When Cs3InP2 (space group Ibam) is calculated with r²SCAN, the atomic volume is 38.4 A^3/atom. As measured, Cs3InP2 (P-1) has a volume of 38.09 Å³/atom (diffraction).

We ran vdW-DF-C09 on CdZnP4 (space group Pc, #7) and found that its conduction-band effective mass is 0.53 mₑ.